First-principles data

formula; space group; case; theory; remark; result; measured
zirconium selenide ZrSe3; -; 2D sheet, isotropic in-plane strain of +0.8%; LDA; -; calculated smallest direct gap 0.501 eV; -
rhombohedral Bi3SbTe6; R3m; biaxial ε_∥ = -1.5%, (0001) plane; HSE03; -; calculated band gap 0.7 eV; -
MoSeTe; P-6m2; -4.5% biaxial strain in the (0001) plane, other dimensions held; LDA; -; calculated band gap 0.0 eV; -
rhombohedral In2Ga2N3As; R3m; -; r2SCAN; -; density of states within about 0.2 eV of the Fermi level 0.161 states/eV per atom; -
tetragonal strontium copper sulfide SrCu2S2; I4/mmm; -; r2SCAN; -; electron effective mass 0.34 m_e; -
tetragonal PbZrO2Se; P4/mmm; -; PBEsol; doubtful: it includes the strain energy of another functional's geometry; formation energy -1.9 eV/atom; -
Si2GeO6; C222; +2% biaxial strain in the (100) plane, other dimensions held; GLLB-SC; -; calculated smallest direct gap 7.620 eV; -
YPO4; I41/amd; on the lattice of YAsO4; HSE06@PBE; -; calculated band gap 7.0 eV; unstrained YPO4 (I41/amd): optical gap 8.55 eV (powder, 7 K, exciton peak in VUV luminescence excitation spectrum)
orthorhombic In3GaPAs3; Pmm2; uniaxially strained by -1.5% along [100]; LAK; -; "energy relative to the unstrained cell 1.871 meV/atom; uniaxial stress, positive in tension -1.386 GPa"; -
tetragonal intermetallic Fe6CoPt; P4/mmm; biaxial ε_∥ = +3%, (001) plane; PBEsol; -; "density of states within about 0.2 eV of the Fermi level 0.620 states/eV per atom; spin polarisation near the Fermi level -45.52 %; largest spin moment on one atom 2.699 μB; mean in-plane stress, positive in tension 6.372 GPa"; -
Mn2FeNi3; Pmmm; -; LAK; -; "density of states within about 0.2 eV of the Fermi level 0.466 states/eV per atom; spin polarisation near the Fermi level -40.74 %; largest spin moment on one atom 3.505 μB"; -
rhombohedral Ge3Si3N8; R3; -; PBE; -; "shear modulus (Hill average) 122.1 GPa; Young's modulus (Hill average) 308.7 GPa; elastic constant C11 410.6 GPa; elastic constant C12 133.5 GPa; elastic constant C13 104.9 GPa"; -
rhombohedral MgTeO; R3; -; PBE; -; volume 18 Å³/atom; -
wurtzite MgTe; P63mc; biaxial ε_∥ = -3%, (0001) plane; r2SCAN; -; calculated band gap 3.2 eV; unstrained MgTe (β, wurtzite, P63mc): band gap 3.49 eV (direct)
CdHgS2; Cm; -; r2SCAN; -; "lattice constant a 15.43 Å; lattice constant b 4.188 Å; lattice constant c 7.232 Å; density 6.063 g/cm³; mean distance to the nearest neighbour 2.553 Å; β of the conventional cell 117.8 °"; -
Na2TaNbO6; R3; +2% biaxial strain in the (0001) plane; HSE06@PBE; -; calculated band gap 6.1 eV; -